Calculations on KSc2F7 (Cmmm, no. 65) with DFT (r2SCAN) yield a magnetization M of 0.00 Bohr magnetons per atom.
With r2SCAN+rVV10, we obtain for EuAgBi (P63/mmc) a magnetization M of 2.33 Bohr magnetons per atom.
Calculations on Ca3La8N9H2 (C2/m, no. 12) with r2SCAN+rVV10 yield an average volume per atom of 17.9 A^3/atom.
With DFT (r2SCAN), we obtain for KMnO4 (potassium permanganate) (I-42m, no. 121) an average volume per atom of 17.6 A^3/atom. In the lab, KMnO4 (Pnma) shows a volume of 16.20 Å³/atom (diffraction).
With DFT (r2SCAN), we obtain for YAlGeO5 (Pbam, no. 55) a volumetric mass density of 5.27 g/cc, a decomposition energy (negative if stable) of -19 meV/atom and a cohesion energy of 6.24 eV per atom.
With r2SCAN+rVV10, we obtain for PbCdI3 (P-3m1, no. 164) an E_form of -0.62 eV per atom.
Calculations on a 4H-SiC sample with 10^18.4 aluminum impurity atoms per cubic centimeter, grown at an anion share of 0.2 and a temperature of 1625 °C with our DFT code (r2SCAN) (remark: in holes, at the solubility limit) yield a log10 doping limit (cm⁻³) of 19.32.
Calculations on the (121) surface of CaAu2 (Imma) with r2SCAN+rVV10 yield an electron work function of 3.58 eV.
With DFT (r2SCAN), we obtain for PbMg2I6 (P-3m1) an ε_inf of 4.58.
With our DFT code (PBEsol), we obtain for HfO2: monoclinic HfO2 with 1 Al added, and 1 Hf and 2 O removed, in charge state +1, structure 6b77eb an energy difference ΔE with respect to the starting configuration of -0.33 eV.
Calculations on Ge grown at 700 °C and doped with Ga to 10^20.1 cm⁻³ with VASP (PBEsol with hybrid band edges) (remark: in holes, at the solubility limit) yield a log10 doping limit (cm⁻³) of 20.49.
With r2SCAN+rVV10, we obtain for Bi5VO8(AsO4)2 (P2, no. 3) a computed E_gap of 1.55 eV.
Calculations on Ba2CuNiN2 (P21/m) with DFT (r2SCAN) yield a volumetric mass density of 5.70 g/cc and a cohesion energy of 4.23 eV per atom.
Calculations on Ra2YTaO6 (Fm-3m, no. 225) with DFT (r2SCAN) yield an E_form of -3.41 eV per atom.
With HSE06+D3, we obtain for CaLu2Se4 (R-3m) a magnetization M of 0.00 Bohr magnetons per atom.
With r2SCAN+rVV10, against HSE06's band edges, we obtain for C replacing N (CN) in Sr2ZnN2 (I4/mmm, no. 139) an acceptor transition level relative to the valence band maximum of 1.07 eV and a trap depth of the deepest defect level, relative to the nearest band edge of 0.62 eV.